Compound, Space group, Case, Method, Result, measured
MgAl2SiC3, P63mc, -, "the study of doping limits (r²SCAN, against HSE06's band edges)", p-type pinning level E_pin − E_VBM 1.06 eV; CBM energy minus n-type Fermi-level pinning energy 2.02 eV; lesser of the p-type doping limit above EV and the n-type doping limit below EC 1.06 eV, -
Pt, -, -, r2SCAN, B0 272 GPa, bulk modulus = 278 GPa
(11-1) SnIn7CAs7S32 surface, No. 1, -, r²SCAN+rVV10, surface formation energy 0.44 J/m2, -
Mn6VSi11O30, P1, -, r²SCAN+U, shear modulus μ 71 GPa; Young's modulus 181 GPa, -
(100) Ni5Sc6 surface, No. 71, spin polarisation off, r2SCAN, work function φ 3.55 eV, -
W3TaAgS8, No. 194, -, r2SCAN, ρ 7.17 g/cm3; crystal binding energy relative to isolated atoms 5.37 eV/atom, -
CrInS2, No. 13, -, r2SCAN, ρ 4.71 g/cm3; energy relative to the most stable decomposition products 44 meV atom⁻¹; crystal binding energy relative to isolated atoms 3.73 eV/atom; DOS at EF 0.04 per eV per atom, -
Ta2Hf2Mg3N8, No. 12, -, HSE06, theoretical band-gap energy 1.30 eV, -
Ti2K2O5, No. 12, -, r²SCAN+rVV10, shear modulus μ 35 GPa; Young's modulus 89 GPa, -
NbAlCa2O6, No. 14, -, r2SCAN, net magnetization 0.00 μB per atom, -
Cu2HfSi2, No. 139, -, MS2, net magnetization 0.00 μB per atom, -
Hf3AgC2, P63/mmc, -, r2SCAN, theoretical band-gap energy 0.00 eV, -